First-principles data

We ran GGA-PBE on barium carbonate(11-20) surface (space group R3m, No. 160) (5.4 Å thick) and found that its E_vac − E_CBM is 1.31 eV.
When SrCaSTe(11-20) surface (space group R3m, No. 160) (6.6 Å thick) is calculated with GGA-PBE, the E_vac − E_CBM is 2.75 eV.
We ran vdW-DF-cx on barium hydride(1 0 0) surface (space group Pnma, No. 62) (6.6 Å thick) and found that its E_vac − E_CBM is 1.60 eV.
When a sheet of Bi3Sb5S6Se6 is calculated with rVV10 (remark: doubtful), the E_vac − E_CBM is 4.73 eV.
When In2GaN3(1 0 0) surface (space group Cmc21, No. 36) (15.6 Å thick) is calculated with HSE06@PBE, the E_vac − E_CBM is 4.69 eV.
We ran MS2 on a sheet of 2H-cadmium iodide (4-layer) and found that its E_vac − E_CBM is 3.80 eV.
When a sheet of CdCl2 (space group R-3m) (2 layers) is calculated with r2SCAN+D3(BJ), the E_vac − E_CBM is 3.90 eV.
We ran GGA-PBE on AgHf2N3(11-20) surface (space group R-3m, No. 166) (9.8 Å thick) and found that its E_vac − E_CBM is 2.63 eV.
When LaSi2TaO8(1 0 0) surface (space group I-4m2, No. 119) (10.3 Å thick) is calculated with PBE0@PBE, the E_vac − E_CBM is 2.88 eV.
When the (11-20) surface of MgCd2SeTe2 (space group P3m1) (4.5 Å film) is calculated with PBEsol+D3, the E_vac − E_CBM is 3.23 eV.
When a sheet of boron nitride is calculated with HSE06@PBE, the E_vac − E_CBM is 0.99 eV.
We ran WC on tetragonal double perovskite Sr2GaSbO6(1 0 0) surface (5.5 Å thick) and found that its E_vac − E_CBM is 2.99 eV.
In experiments on NaBr (Fm-3m), the electron affinity is 0.4 eV (experimental parameter quoted from the review by Poole et al.). We ran GGA-PBE on B1 sodium bromide(0 0 1) surface (12.1 Å thick) and found that its E_vac − E_CBM is 2.24 eV.
We ran WC on In2GaAl2P5(0 1 0) surface (space group Cm, No. 8) (7.9 Å thick) and found that its E_vac − E_CBM is 4.09 eV.
When a sheet of BaSrF2I2 is calculated with r²SCAN, the E_vac − E_CBM is 2.07 eV.
When a sheet of SnPtSe4 (space group C2/m, No. 12) (1-layer) is calculated with HSE, the E_vac − E_CBM is 4.55 eV.
When t-lanthanum vanadate(1 1 0) surface (5.3 Å thick) is calculated with HSE, the E_vac − E_CBM is 3.33 eV.
We ran GGA-PBE on GaAlP2(11-20) surface (space group P3m1, No. 156) (3.9 Å thick) and found that its E_vac − E_CBM is 3.78 eV.
We ran LDA on a sheet of ScGe2SbS5 (space group P3m1, No. 156) (1-layer) (remark: doubtful) and found that its E_vac − E_CBM is 5.78 eV.
We ran GGA-PBEsol on YIn2Cu3O6(0 1 0) surface (space group C2/m, No. 12) (15.2 Å thick) and found that its E_vac − E_CBM is 3.77 eV.
We ran HSE06@PBE on Pb3SSeTe(11-20) surface (space group P3m1, No. 156) (4.3 Å thick) and found that its E_vac − E_CBM is 3.12 eV.
Measurements on the (110) surface of GaP (F-43m) find an electron affinity of 3.45 eV (single crystal, (110) face, cleaved surface, approximate preliminary value, photoemission). We ran revPBE on gallium phosphide(1 1 0) surface (5.8 Å thick) and found that its E_vac − E_CBM is 4.82 eV.
We ran vdW-DF-cx on TaVO5(0 1 0) surface (space group P21/m, No. 11) (7.4 Å thick) and found that its E_vac − E_CBM is 4.77 eV.
We ran HSEsol on GaAlAsSb(11-20) surface (space group P3m1, No. 156) (8.4 Å thick) and found that its E_vac − E_CBM is 3.88 eV.
When GeSi3(1 0 0) surface (space group Pmn21, No. 31) (H-capped slab of thickness 7.8 Å) is calculated with SCAN, the E_vac − E_CBM is 3.04 eV.
When the (0001) surface of β-Sn3N4 (space group P63/m) (6.9 Å film) is calculated with HSEsol, the E_vac − E_CBM is 5.49 eV.
We ran revTPSS on CdHgS2(1 1 0) surface (space group Pmn21, No. 31) (14.6 Å thick) and found that its E_vac − E_CBM is 4.70 eV.
When a sheet of In2SeS (in-plane strain εxx = εyy = -1.2%) is calculated with HSEsol (remark: doubtful), the E_vac − E_CBM is 4.10 eV.
In experiments on ZrSe2 (P-3m1), the electron affinity is 5.02 eV ((001) face, photoemission threshold minus known band gap). We ran HSE on zirconium diselenide(1 0 0) surface (space group P21/c, No. 14) (19.2 Å thick) and found that its E_vac − E_CBM is 5.06 eV.
We ran LDA on a sheet of boron phosphide (space group P-6m2, No. 187) (2-layer) (remark: doubtful) and found that its E_vac − E_CBM is 4.89 eV.
We ran rev-vdW-DF2 on a sheet of SnSSe (space group P3m1, No. 156) (2-layer) and found that its E_vac − E_CBM is 5.36 eV.
We ran GGA-PBEsol on InAlP2(11-20) surface (space group P3m1, No. 156) (8.0 Å thick) and found that its E_vac − E_CBM is 3.92 eV.